DFT results

At the r2SCAN level, the (30-31) surface of Sc-Be compound ScBe5 (P6/mmm, No. 191) shows a WF of 4.00 eV.
At the r2SCAN+rVV10 level, Ag2InGaTe2Se2 (C2, No. 5) shows a volume per atom of 28.9 Å3/atom.
According to r2SCAN, the (10-10) surface of yttrium zinc phosphide YZn3P3 (P63/mmc, No. 194) has a surface energy per unit area of 0.66 J/m2.
At the r2SCAN level, the (111) surface of niobium tungsten boride NbWB (Cmcm, No. 63) shows an adsorption energy of intact H2O (r²SCAN) of -0.93 eV.
According to r2SCAN+U, CaMnF5 (C2/c) has a volume per atom of 14.5 Å3/atom. Experiment gives CaMnF5 (P2/c) a volume of 14.28 Å³/atom (293 K, diffraction).
According to r2SCAN+rVV10, Sr2NiCu (P63/mmc) has a ρ of 4.20 g cm⁻³, an E_hull (compound itself excluded from the hull) of 24 meV atom⁻¹, a cohesive energy per atom of 3.24 eV atom⁻¹ and a DOS at the Fermi level of 0.80 per eV per atom.
At the r2SCAN level, the (116) surface of copper aluminum tin selenide CuAlSnSe4 (I-4, No. 82) (remark: perhaps lowered by a distortion) shows a surface energy per unit area of 0.56 J/m2.
At the HSE06+D3 level, the tin telluride Sn2Te3 (R-3m, No. 166) shows a ρ of 7.00 g cm⁻³ and an E_hull (compound itself excluded from the hull) of 5 meV atom⁻¹.
According to BEEF-vdW, on RPBE's structures, the (01-18) surface of zirconium tantalum carbide ZrTa3C4 (R-3m, No. 166) (slab: large) has a BEEF-vdW-computed energy of adsorption for CO of -0.78 eV.
According to HSE06, Mg32C15Sb (Im-3m) has a formation energy of 0.26 eV atom⁻¹.
According to the study of a defect in HSE06 (with r2SCAN+rVV10's lattice and size correction), substitutional Po on the Bi site (Po_Bi) in cesium bismuth selenide Cs3Bi7Se12 (Cm, No. 8) has an EA − E_VBM of the defect (HSE06) of 0.91 eV, a HSE06-calculated depth ΔE of the deepest defect level from the closer of Ec and Ev of 0.22 eV and a dopant donor level below the CBM (HSE06) of 0.22 eV.
According to r2SCAN+rVV10, the (112) surface of ThCr2Ge2C (P4/mmm, No. 123) has a surface energy per unit area of 1.80 J/m2.